Calculated properties

orthorhombic Sr$_{2}$Ge
functional: HSE06 hybrid DFT
computed VBM–CBM gap: 0.81 eV

3R-MoSe$_{2}$
functional: r2SCAN+rVV10
K$_{0}$: 50 GPa
lab value: MoSe2 (2H, P63/mmc): bulk modulus 45.7 GPa (high-pressure X-ray diffraction)

(11-22) Cs$_{2}$Au$_{3}$Br surface in P-3m1
functional: r2SCAN+rVV10
E$_{surf}$: 0.49 J m-2

(100) MnCu$_{3}$ surface in I4/mmm
functional: r2SCAN meta-GGA
E$_{surf}$: 1.66 J m-2

Ca$_{9}$La$_{6}$Mg$_{4}$Ag$_{20}$Au$_{6}$Te$_{15}$ in P4/mmm
functional: DFT (PBEsol)
volume: 24.4 Å3/atom

Zn$_{4}$SbAsI$_{2}$ in I-42m
functional: r2SCAN+rVV10
ρ: 5.20 g/cm^3
energy relative to the most stable decomposition products: 37 meV/atom
cohesive energy of the solid: 2.22 eV atom⁻¹

ZnV$_{4}$N$_{3}$ in P-6m2
functional: r2SCAN meta-GGA
elastic shear modulus: 158 GPa
Young's modulus E: 387 GPa

Zr$_{8}$N$_{9}$ in P-31m, spin-orbit: if heavy
functional: r2SCAN with the coupling to phonons
linear specific heat coefficient γ$_{el}$ (r2SCAN, incl. any SOC correction): 16.31 mJ/(mol K²)

CdAlGe$_{3}$Si$_{3}$AsS in Cm
functional: HSE06 hybrid DFT
computed minimum direct energy gap: 1.66 eV

Cu$_{4}$Be$_{10}$AuGa$_{5}$S$_{20}$ in I-4, temperature: 300
functional: Boltzmann equation in the hybrid HSE06
phonon ⟨Γ/ω⟩ at 300 K (HSE06, BTE): 1.25 %

CoFe$_{2}$S$_{3}$ in Pmmn
functional: r2SCAN meta-GGA
volume: 19.0 Å3/atom

CsMgH$_{3}$ in P6$_{3}$/mmc
functional: r2SCANh
computed VBM–CBM gap: 4.31 eV